DFT results

Formula; Space group; Functional; Remark; Highest zone-center phonon [cm⁻¹]; experiment
ordered Si0.5Ge0.5; P-3m1, no. 164; r2SCAN; without LO-TO splitting; 490; Si0.5Ge0.5 (diamond-type random alloy, Fd-3m): highest zone-centre phonon = 490 cm⁻¹ (film, 300 K, Raman scattering)